O1 Sm1 Sn1 (P4/nmm, tetragonal), at the lattice parameters of LuSnO
functional: MACE-MPA-0 (machine-learned potential)
shear modulus (Hill average): 29.00 GPa
Young's modulus (Hill average): 79.70 GPa
elastic constant C11: 147.3 GPa
elastic constant C12: 83.31 GPa
elastic constant C13: 78.92 GPa
elastic constant C33: 174.2 GPa

C<sub>16</sub>H<sub>11</sub>BrO (P2<sub>1</sub>/c, monoclinic), at a pressure of 3 GPa
functional: rVV10
remark: doubtful: the cell isn't fully relaxed
volume: 9.0 Å³/atom
experiment: C16H11BrO (P21/c) at ambient pressure: volume 10.64 Å³/atom (153 K, diffraction)

Al6 O1 S2 Se6 (Imm2, orthorhombic)
functional: PBEsol
volume: 23.3 Å³/atom

Pt2 S6 Ti1 (R-3, rhombohedral)
functional: r2SCAN+D3(BJ)
volume: 19.2 Å³/atom

NaMgSb (P4/nmm), -2% uniaxial strain along [110]
functional: HSE06@PBE
computed band gap: 1.54 eV

Cl5 H1 Si2 (P2<sub>1</sub>/c, monoclinic)
functional: HSEsol
mean electron mass: 1.95 m_e

Al2 Ga3 In2 P7 (R3m, rhombohedral), +0.75% [1-100] uniaxial strain
functional: r2SCAN
remark: doubtful
mean electron mass: 0.38 m_e

Ge1 Si5 (P2/c, monoclinic), +3% (001) biaxial strain
functional: MS2
mean electron mass: 0.29 m_e

Ag1 Pt6 Sc1 (P4/mmm, tetragonal)
functional: SCAN+rVV10
energy of formation: -0.61 eV/atom

Sn4S3Te (Amm2), -0.8% biaxial strain in the (100) plane
functional: PBEsol
volume: 25.4 Å³/atom

Ta3Mo2Rh (P4/mmm)
functional: SevenNet-l3i5 (machine-learned potential)
remark: without LO-TO splitting
top optical phonon: 177 cm-1

Al6Te2Se3S (P3m1), -1% biaxial strain in the (0001) plane
functional: PBEsol+D3
mean electron mass: 0.45 m_e

lanthanum zirconate (P2<sub>1</sub>, monoclinic)
functional: PBEsol
remark: without LO-TO splitting
top optical phonon: 747 cm-1

gallium antimonide (P2/m, monoclinic)
functional: r2SCAN
density of states within about 0.2 eV of the Fermi level: 0.436 states/eV per atom
mean Fermi velocity: 10.64 10⁵ m/s

Ag1 Al2 Li1 Te4 (I-4, tetragonal)
functional: SG4
hole mass (harmonic mean over directions): 0.370 m_e

S1 Se5 Sn5 (Cm, monoclinic)
functional: PBEsol
mean distance from the Sn site to its 6 nearest neighbours: 2.884 Å